Simulation summary

In3Al2As2Sb3 (Imm2), -2% uniaxial strain along [001] / r²SCAN / calculated smallest direct gap: 0.390 eV
Al4P3As (I-42m) / r²SCAN / calculated smallest direct gap: 1.870 eV
trigonal Se / HSE06@PBE / calculated smallest direct gap: 1.705 eV [observed: smallest direct gap 1.95 eV (at an unstated temperature)]
ordered Cd₀.₅Zn₀.₅Cl₂, 2D slab / PBE / calculated smallest direct gap: 4.024 eV
SnMgO₂, 2D slab / LDA (remark: doubtful: it relaxed to a cell whose proportions differ from the given one's by over 8%) / calculated smallest direct gap: 2.233 eV
ordered Ge₀.₃Si₀.₇ (R3m), (0001) biaxial strain, ε = +1.5% / GFN1-xTB (tight binding) / calculated smallest direct gap: 1.041 eV
ordered Hf₀.₅Ti₀.₅O₂ (I4̄m2), (001) biaxial strain, ε = -2.4% / GW (G₀W₀@PBE) / calculated smallest direct gap: 4.467 eV
KLaAu₄O₈ (I4̄), +2% (001) biaxial strain, out-of-plane dimension fixed / BLYP+D3(BJ) / calculated smallest direct gap: 1.595 eV
SnGe2SiO8 (P-1), +2% biaxial strain in the (001) plane / PBEsol / calculated smallest direct gap: 1.556 eV
BaSrTi₂O₆ (Fm3̄m) / GW (G₀W₀@PBE) / calculated smallest direct gap: 3.270 eV [observed: BaSrTi2O6 (alloy, Pm-3m): smallest direct gap 3.96 eV (film, optical transmittance)]
zinc-blende BP (F-43m) / PBE0 / calculated smallest direct gap: 5.110 eV [observed: BP (F-43m): smallest direct gap 4.25 eV (film, photo- and electroreflectance)]
YScAl₂N₄ (R3̄m) / revPBE / calculated smallest direct gap: 1.610 eV